First-principles data

PET-OMAD-S (machine-learned potential) predicts that alpha-cristobalite GeO₂ (+1% isotropic strain within the (110) plane) has a volume of 15.0 Å^3/atom. Experiment gives unstrained GeO2 (P42/mnm) a volume of 9.20 Å³/atom (diffraction).
MS1 predicts that cubic WAl in Fd3̄m has a volume of 15.0 Å^3/atom.